Simulation summary

As measured, unstrained SiO2 (P3221) has a volume of 12.58 Å³/atom (298 K, diffraction). According to PBEsol, β-cristobalite silicon dioxide (#122) ((100) plane strained biaxially by +3%) has an atomic volume of 16.3 Å³ per atom.
According to r2SCAN, MgCd2Hg2Te5 (#160) has a lattice parameter a of 4.635 Å, a lattice constant c of 56.52 Å, a mass density of 6.103 g cm⁻³ and a ⟨d_NN⟩ of 2.829 Å.
According to r2SCAN, Hf2ZrTiN4 (Cmmm) (remark: doubtful: the k-mesh, or the interpolation on it, may be too coarse) has a density of states within about 0.2 eV of the Fermi energy of 0.380 states/eV per atom.
At the PBEsol level, MgHg5Se4Te2 (P3m1) (on the lattice of MgCd5Se4Te2) (remark: without LO-TO splitting) shows a top zone-centre optical mode of 260 cm⁻¹.